First-principles data

According to r2SCAN, Sc₃AsS₂ (Immm, #71) has a cell volume per atom of 19 Å³/atom.

At the r2SCAN level, Ca₂ZnTeO₆ (R3̄, #148) shows a cell volume per atom of 12 Å³/atom.

At the r²SCAN+rVV10 level, thallium hexachlorostannate (Tl₂SnCl₆) (Fm3̄m, #225) shows a cell volume per atom of 27 Å³/atom. Experiment gives it a volume of 27.53 Å³/atom (diffraction).

According to r2SCAN, CdZnGe₂P₄ (I4̄, #82) has a cell volume per atom of 21 Å³/atom.

At the r²SCAN+rVV10 level, K₂CuNbS₄ (Fddd, #70) shows a cell volume per atom of 26 Å³/atom. Experiment gives it a volume of 26.50 Å³/atom (diffraction).

At the r²SCAN+rVV10 level, BiSb3Se6 (P21/m) shows a cell volume per atom of 28 Å³/atom.

According to r2SCAN, lithium disilicate (Li₂Si₂O₅) (Ccc2, #37) has a cell volume per atom of 11 Å³/atom. In the lab, it shows a volume of 11.23 Å³/atom (293 K, diffraction).

According to r2SCAN, Cs2LiY(BH4)6 (Fm-3) has a cell volume per atom of 10 Å³/atom.

According to r²SCAN+rVV10, AlCr3VTe8 (R3m) has a cell volume per atom of 27 Å³/atom.

According to r2SCAN, Ag₃Mg₂SbO₆ (P3₁12, #151) has a cell volume per atom of 13 Å³/atom.

At the r2SCAN level, MnP-type iridium monosilicide shows a cell volume per atom of 14 Å³/atom. In experiments on it, the volume is 13.99 Å³/atom (diffraction).

According to r2SCAN, BaMg₃TiN₄ (Cm, #8) has a cell volume per atom of 14 Å³/atom.